{"compound": "monoclinic ZrSiN2O", "space_group": "Cc, No. 9", "method": "DFT-PBEsol", "remark": "doubtful: it includes the strain energy of another functional's geometry", "enthalpy of formation [eV per atom]": -1.84}
{"compound": "tetragonal C3Si", "space_group": "P-4m2, No. 115", "method": "DFT-PBEsol", "theoretical energy band gap [eV]": 1.14}
{"compound": "monoclinic CoGe", "system": "+2.4% biaxial strain parallel to (001)", "method": "DFT-r2SCAN", "cell volume per atom [Å³ per atom]": 13.4}
{"compound": "hexagonal WMo2C3", "space_group": "P-6m2, No. 187", "system": "under an applied pressure of 6 GPa", "method": "PET-OMAD-S (machine-learned potential)", "remark": "without LO-TO splitting", "maximum zone-center phonon frequency (no LO-TO splitting) [cm-1]": 744}
{"compound": "tetragonal FeCrVO6", "space_group": "P4_2nm, No. 102", "method": "PBE+U", "cell volume per atom [Å³ per atom]": 10.2}
{"compound": "CdZnS2", "space_group": "R3m", "system": "-2.4% uniaxial strain along [0001]", "method": "DFT-r2SCAN", "average strain perpendicular to the loading direction [%]": 0.776}
{"compound": "orthorhombic HfTiO4", "space_group": "Cmmm, No. 65", "method": "r2SCAN0", "theoretical lowest direct bandgap [eV]": 4.761}
{"compound": "zinc-blende SiGe", "system": "+2.4% biaxial strain parallel to (110)", "method": "Tersoff (force field)", "remark": "without LO-TO splitting", "maximum zone-center phonon frequency (no LO-TO splitting) [cm-1]": 437, "measured": "Si0.5Ge0.5 (diamond-type random alloy, Fd-3m): highest zone-centre phonon 490 cm⁻¹ (film, 300 K, Raman scattering)"}